PET-MAD-S 1.6 (machine-learned potential) predicts that Cs1 F4 Mg1 Tl1 [No. 107] has an energy of formation of -3.07 eV per atom. MACE-MPA-0 (machine-learned potential) gives Ag1 Hf1 Ti1 [No. 129] an energy of formation of -0.05 eV per atom. Measurements on SrCO3 (Pnma) find a formation enthalpy of -1218.4 kJ/mol, or -2.5255 eV/atom (298 K). r2SCAN predicts that calcite-type SrCO3 [R-3c] has an energy of formation of -2.44 eV per atom. HSE06 gives Ba1 Ca5 Ga2 O2 [No. 139] an energy of formation of -1.31 eV per atom. OFR2 gives Br6 In1 Pb1 Sc1 [No. 149] an energy of formation of -1.45 eV per atom. When LiTaO3 (R3c) is measured, the formation enthalpy is -1416 kJ/mol (rhombohedral, powder, 298 K, oxide melt solution calorimetry with thermochemical cycle). vdW-DF-cx predicts that ferroelectric lithium metatantalate has an energy of formation of -2.84 eV per atom. SevenNet-l3i5 (machine-learned potential) predicts that As1 Cl1 Sr2 [No. 166] has an energy of formation of -1.71 eV per atom. PBEsol predicts that LaPdGaSn [R3m] has an energy of formation of -0.78 eV per atom. PET-OMAD-S (machine-learned potential) gives LaAu4Zn [F-43m] an energy of formation of -0.40 eV per atom. r2SCAN+D3(BJ) predicts that Na2 P1 Rb1 [No. 59] (remark: doubtful: it includes the strain energy of another functional's geometry) has an energy of formation of -0.42 eV per atom. When ZrB2 (P6/mmm) is measured, the formation enthalpy is -326.8 kJ/mol (298 K, fluorine bomb calorimetry). MS-PBEl gives AlB2-type zirconium boride an energy of formation of -1.03 eV per atom. r2SCAN+D3(BJ) gives B4 Mo1 Nb1 W2 [No. 38] an energy of formation of -0.57 eV per atom. PBEsol+D3 gives I6 Na2 Sn1 Sr1 [No. 146] an energy of formation of -1.58 eV per atom. SevenNet-l3i5 (machine-learned potential) gives In2 Ir1 [No. 123] (remark: doubtful: it relaxed to a cell whose proportions differ from the given one's by over 8%) an energy of formation of -0.05 eV per atom. r2SCAN gives N2 Ti1 Zr3 [No. 38] an energy of formation of -1.37 eV per atom. In experiments on ScRh3 (Pm-3m), the formation enthalpy is -206.8 kJ/mol, or -0.5358 eV/atom (powder, direct synthesis calorimetry). rVV10 gives L12 ScRh$_{3}$ an energy of formation of -0.62 eV per atom. PBEsol gives In2 Ni3 Ti1 [No. 123] an energy of formation of -0.28 eV per atom. PBEsol predicts that Cu2 Ge1 La2 Zn1 [No. 187] has an energy of formation of -0.42 eV per atom. LDA predicts that Hf1 S4 Si1 [No. 141] (remark: doubtful: it includes the strain energy of another functional's geometry) has an energy of formation of -1.15 eV per atom. HSE06 predicts that Ag4 C2 O1 S5 [No. 1] (remark: doubtful: it includes the strain energy of another functional's geometry) has an energy of formation of -0.07 eV per atom. TM predicts that Ca2La4Pd3Pt3 [I4/mmm] (remark: doubtful: it includes the strain energy of another functional's geometry) has an energy of formation of -0.73 eV per atom. SevenNet-l3i5 (machine-learned potential) predicts that Ni1 Pt1 Rh10 [No. 139] has an energy of formation of -0.02 eV per atom. r2SCAN gives Cu2 O3 Si1 [No. 36] (remark: doubtful) an energy of formation of -1.65 eV per atom. HSE06 predicts that Eu4 O4 S1 Se1 [No. 12] has an energy of formation of -2.66 eV per atom. optB86b-vdW predicts that Cl2 Se2 Th1 [No. 12] (remark: doubtful: it includes the strain energy of another functional's geometry) has an energy of formation of -1.73 eV per atom. r2SCAN gives As1 Cu1 Mg1 [No. 186] an energy of formation of -0.40 eV per atom. vdW-DF-cx gives Ag2 Co1 Cu1 N2 Sr4 [No. 139] (remark: doubtful: it includes the strain energy of another functional's geometry) an energy of formation of -0.51 eV per atom. vdW-DF3-opt1 predicts that MgGe2HgTe4 [P2/m] (remark: doubtful: it includes the strain energy of another functional's geometry) has an energy of formation of -0.25 eV per atom. PBEsol predicts that Cu1 Rh2 Zn1 [No. 119] has an energy of formation of -0.08 eV per atom. PBEsol gives As1 Ca2 Mn2 P3 Rh2 [No. 5] (remark: doubtful: it relaxed to a cell whose proportions differ from the given one's by over 8%) an energy of formation of -0.89 eV per atom. PET-OMat-S (machine-learned potential) predicts that Hf2Ti2Al3 [P6/mmm] has an energy of formation of -0.25 eV per atom. PBEsol gives tristrontium tungstate (Sr$_{3}$WO$_{6}$) [No. 12] an energy of formation of -2.81 eV per atom.